First-principles data

Within GGA-PBE, CuAl2 (I4/mmm) is found to have a V/N of 14.7 Å³ per atom. In experiments on CuAl2 (I4/mcm), the volume is 14.96 Å³/atom (diffraction). trigonal CuAlNF (P3m1, #156) was studied in GGA-PBEsol, where its theoretical electronic band gap equals 0.76 eV.